Computed values

Formula & Symmetry & Method & Result & experiment \\
\hline
Ba2YAsO6 & Fm-3m & PBEsol, of the electrons alone, at long wavelengths & optical refractive index 2.127; birefringence δ 0.000 & - \\
Na4Ti3OsO12 & P21/c & r2SCAN, of the electrons alone, at long wavelengths & optical refractive index 3.145; birefringence δ 0.070 & - \\
chalcopyrite silver gallium selenide & - & r2SCAN+rVV10 & E_f -0.52 eV/atom & formation enthalpy = -239.4 kJ/mol (298 K, EMF) \\
Sn5Sb4Te3 & P-3m1 & r2SCAN+rVV10 & average C_abs/V of a small sphere in water (λ = 700–1350 nm) 1.9 μm² per μm³; average C_abs/V of a small sphere in water (λ = 400–700 nm) 8.7 μm² per μm³ & - \\
K2NiP2 & Cmcm & r2SCAN meta-GGA & ion-clamped dielectric constant 7.41 & - \\
SrPbAlNbO6 & F-43m & DFT-LDA & volume per atom 11.5 Å^3/atom & - \\
Cs3Ga8Pb & I-4m2 & r2SCAN meta-GGA & volume per atom 28.7 Å^3/atom & - \\
Na2TlSbSe3 & P213 & HSE06 hybrid DFT & theoretical Eg^dir 2.15 eV & - \\
Nb2TeSeCl2 & P3m1 & r2SCAN+D4 & E_f -1.16 eV/atom & - \\
Lu2C2IBr & Cm & r2SCAN+rVV10 & E_f -1.10 eV/atom & - \\
stibioclaudetite (SbAsO3) & P21/c & HSE06+D3 & ion-clamped dielectric constant 4.18; min ω_opt(Γ) 38 cm^-1; highest zone-centre vibrational frequency including the LO shift 846 cm^-1; difference between the in-plane principal refractive indices 0.127 & - \\
zirconia (ZrO2) & Pnma & r2SCAN meta-GGA & volume per atom 11.8 Å^3/atom & ZrO2 (P21/c): volume = 11.88 Å³/atom (diffraction) \\
CdAl2SnSb4 & I-42m & r2SCAN+rVV10 with independent particles and r2SCAN+rVV10's gap & independent-particle electronic dielectric constant 13.18; polarization anisotropy of the absorption onset 0.18 eV & - \\
LaIr2Si2N & I4/mmm & r2SCAN meta-GGA & net magnetic moment μ 0.00 μ_B/atom & - \\
MoI2F6 & Cmmm & r2SCAN, for the best-conducting or the mean polarisation & first plasmon energy Ep (best-conducting or mean polarisation) 3.66 eV & - \\
TiP2S7 & Fdd2 & r2SCAN meta-GGA & net magnetic moment μ 0.00 μ_B/atom & - \\